First-principles data

L12 InNi3 by MS2 -> density of states within about 0.2 eV of the Fermi level 0.544 states/eV per atom, mean Fermi velocity 3.255 10⁵ m/s, spin polarisation near the Fermi level -48.96 %, largest spin moment on one atom 0.406 μB
Fe2Hf (space group Fd-3m) by hybrid DFT (HSE06) -> net moment 1.31 μB/atom; vs observed: saturation moment per atom = 1.12 μB (4.2 K, saturation magnetization)
Pt3Mg (space group I4/mmm) by DFT (r2SCAN) -> volume 15.4 Å³/atom; vs observed: Pt3Mg (P4/mmm): volume = 14.00 Å³/atom (diffraction)
VPb3N3 (space group Cmcm) by DFT (PBEsol) -> energy of formation 0.18 eV/atom